Task: estimate the r2SCAN+D3(BJ) result for monoclinic C₄H₉NO₄Se [#7] (at 1.5 GPa).
Answer: lattice constant a 6.790 Å, lattice constant b 4.774 Å, lattice constant c 11.86 Å, density 2.081 g/cm³, mean distance to the nearest neighbour 1.152 Å and shortest distance from Se to its first shell of neighbours 1.935 Å

Q: What does DFT-r2SCAN give for ZrIr6Al [P4/mmm] (-2% uniaxial strain along [001])?
A: The lattice constant a is 3.950 Å, the lattice constant c is 7.544 Å, the density is 17.94 g/cm³, the mean distance to the nearest neighbour is 2.702 Å, the shortest distance from Ir to its first shell of neighbours is 2.672 Å and the longest distance from Ir to its first shell of neighbours is 2.793 Å.

Task: estimate the DFT-r2SCAN result for triclinic Mo₂TiHfO₁₀ [#2] (+0.8% uniaxial strain along [001]).
Answer: lattice constant a 5.599 Å, lattice constant b 5.764 Å, lattice constant c 7.591 Å, density 4.472 g/cm³, mean distance to the nearest neighbour 1.798 Å and shortest distance from Hf to its first shell of neighbours 2.015 Å

Task: estimate the DFT-r2SCAN result for trigonal PbMg₂S₃ [#164].
Answer: lattice constant a 3.827 Å, lattice constant c 9.661 Å, density 4.769 g/cm³ and mean distance to the nearest neighbour 2.682 Å

Q: What does DFT-r2SCAN give for trigonal Al₃InAs₂Sb₂ [#156]?
A: The lattice constant a is 4.242 Å, the lattice constant c is 14.07 Å, the density is 4.462 g/cm³ and the mean distance to the nearest neighbour is 2.578 Å.

Task: estimate the DFT-r2SCAN result for rhombohedral Sc₂CoO [#166] (-3% uniaxial strain along [0001]).
Answer: lattice constant a 3.133 Å, lattice constant c 18.87 Å, density 5.119 g/cm³, mean distance to the nearest neighbour 2.330 Å, shortest distance from Sc to its first shell of neighbours 2.256 Å and longest distance from Sc to its first shell of neighbours 2.256 Å

Q: What does DFT-r2SCAN give for monoclinic MoSc₃N₄ [#13]?
A: The lattice constant a is 5.465 Å, the lattice constant b is 6.290 Å, the lattice constant c is 5.371 Å, the density is 5.463 g/cm³, the mean distance to the nearest neighbour is 2.178 Å and the β of the conventional cell is 109.2 °.

Task: estimate the DFT-r2SCAN result for tetragonal W₄Nb₅ [#139] (-1.5% biaxial strain in the (001) plane).
Answer: lattice constant a 9.584 Å, lattice constant c 3.275 Å, density 13.25 g/cm³, mean distance to the nearest neighbour 2.763 Å, shortest distance from Nb to its first shell of neighbours 2.766 Å and longest distance from Nb to its first shell of neighbours 3.279 Å

Task: estimate the DFT-PBEsol result for tetragonal UYO₄ [#123] (+1.6% biaxial strain in the (001) plane).
Answer: lattice constant a 3.795 Å, lattice constant c 5.264 Å, density 8.565 g/cm³, mean distance to the nearest neighbour 2.287 Å, shortest distance from Y to its first shell of neighbours 2.343 Å and longest distance from Y to its first shell of neighbours 2.343 Å

Task: estimate the DFT-r2SCAN result for trigonal Al₂AuPd [#164].
Answer: lattice constant a 3.826 Å, lattice constant c 5.490 Å, density 8.528 g/cm³, mean distance to the nearest neighbour 2.578 Å and shortest distance from Au to another atom 2.648 Å

Q: What does DFT-r2SCAN give for monoclinic ZnCd₄STeSe₃ [#5]?
A: The lattice constant a is 6.062 Å, the lattice constant b is 30.48 Å, the lattice constant c is 6.070 Å, the density is 5.399 g/cm³, the mean distance to the nearest neighbour is 2.590 Å and the β of the conventional cell is 90.16 °.

Task: estimate the DFT-r2SCAN result for TiMnO4 [P21/c] (-1% biaxial strain in the (001) plane).
Answer: lattice constant a 5.309 Å, lattice constant b 4.464 Å, lattice constant c 5.366 Å, density 4.754 g/cm³, mean distance to the nearest neighbour 1.888 Å and shortest distance from Mn to its first shell of neighbours 1.864 Å

Task: estimate the DFT-PBEsol result for monoclinic CuCo₂ [#10].
Answer: lattice constant a 4.326 Å, lattice constant b 2.451 Å, lattice constant c 6.061 Å, density 9.380 g/cm³, mean distance to the nearest neighbour 2.439 Å and β of the conventional cell 91.49 °

Task: estimate the r2SCAN+D3(BJ) result for monoclinic As₂Te₅ [#12] (+1% biaxial strain in the (100) plane).
Answer: lattice constant a 14.06 Å, lattice constant b 4.050 Å, lattice constant c 9.571 Å, density 5.884 g/cm³, mean distance to the nearest neighbour 2.728 Å and shortest distance from Te to its first shell of neighbours 2.679 Å

Task: estimate the DFT-r2SCAN result for CdSc2Zr [P4/mmm] (+2.25% biaxial strain in the (001) plane).
Answer: lattice constant a 3.372 Å, lattice constant c 8.190 Å, density 5.234 g/cm³, mean distance to the nearest neighbour 3.117 Å, shortest distance from Zr to its first shell of neighbours 3.197 Å and longest distance from Zr to its first shell of neighbours 3.372 Å

Q: What does DFT-r2SCAN give for monoclinic Co₂W [#12] (at 3 GPa)?
A: The lattice constant a is 8.066 Å, the lattice constant b is 3.574 Å, the lattice constant c is 5.127 Å, the density is 14.20 g/cm³, the mean distance to the nearest neighbour is 2.483 Å and the shortest distance from W to its first shell of neighbours is 2.460 Å.

Task: estimate the DFT-r2SCAN result for orthorhombic AgPSe [#62] (-0.8% biaxial strain in the (001) plane).
Answer: lattice constant a 12.31 Å, lattice constant b 3.622 Å, lattice constant c 6.065 Å, density 5.347 g/cm³, mean distance to the nearest neighbour 2.289 Å and shortest distance from P to its first shell of neighbours 2.234 Å

Task: estimate the DFT-PBEsol result for tetragonal Pb₅SSe₄ [#87].
Answer: lattice constant a 9.572 Å, lattice constant c 6.059 Å, density 8.279 g/cm³ and mean distance to the nearest neighbour 2.993 Å

Q: What does DFT-HSE06 give for CuCNS [P63mc]?
A: The lattice constant a is 3.888 Å, the lattice constant c is 10.94 Å, the density is 2.819 g/cm³, the mean distance to the nearest neighbour is 1.476 Å, the shortest distance from S to its first shell of neighbours is 1.656 Å and the longest distance from S to its first shell of neighbours is 1.656 Å.
In the lab, it shows a = 3.85, c = 10.938 Å. In the lab, CuCNS (phase not stated) shows a density of 2.85 g/cm³ (288 to 298 K).

Task: estimate the DFT-r2SCAN result for Ag2Al [Cmmm] (+1% uniaxial strain along [010]).
Answer: lattice constant a 4.216 Å, lattice constant b 12.60 Å, lattice constant c 3.720 Å, density 8.156 g/cm³, mean distance to the nearest neighbour 2.776 Å and shortest distance from Al to its first shell of neighbours 2.763 Å
In the lab, unstrained Ag2Al (Mg type (hP2), P63/mmc) shows a density of 8.12 g/cm³.

Q: What does rVV10 give for triclinic C₃H₁₀Cl₂N₂O₄ [#2]?
A: The lattice constant a is 5.936 Å, the lattice constant b is 7.437 Å, the lattice constant c is 9.335 Å, the density is 1.724 g/cm³ and the mean distance to the nearest neighbour is 1.225 Å.
When it is measured, a = 5.983, b = 7.502, c = 9.335 Å (single crystal, 100 K, single-crystal X-ray diffraction, on the paper's own axes).

Q: What does r2SCAN+D3(BJ) give for orthorhombic CBr₃F (fluorotribromomethane) [#62] (at 4.5 GPa)?
A: The lattice constant a is 7.631 Å, the lattice constant b is 9.041 Å, the lattice constant c is 6.024 Å, the density is 4.326 g/cm³, the mean distance to the nearest neighbour is 1.690 Å and the shortest distance from F to its first shell of neighbours is 1.340 Å.
Experimentally, CBr3F (Pnma) has a = 8.493, b = 9.644, c = 6.227 Å (1.5 K, powder neutron diffraction, on the paper's own axes).

Q: What does DFT-PBEsol give for cubic GaFeMnV [#216] (+2.4% uniaxial strain along [111])?
A: The lattice constant a is 5.710 Å, the density is 8.263 g/cm³, the mean distance to the nearest neighbour is 2.454 Å, the shortest distance from Mn to its first shell of neighbours is 2.452 Å, the longest distance from Mn to its first shell of neighbours is 2.532 Å and the mean transverse strain is -0.582 %.

Task: estimate the HSE06+D3 result for coronene (C₂₄H₁₂) (at 6 GPa).
Answer: lattice constant a 9.378 Å, lattice constant b 4.405 Å, lattice constant c 14.31 Å, density 1.790 g/cm³, mean distance to the nearest neighbour 1.187 Å and shortest distance from C to its first shell of neighbours 1.072 Å
As measured, C24H12 (P21/c) has a = 10.085, b = 4.691 Å (single crystal, 295 K, single-crystal X-ray diffraction, on the paper's own axes).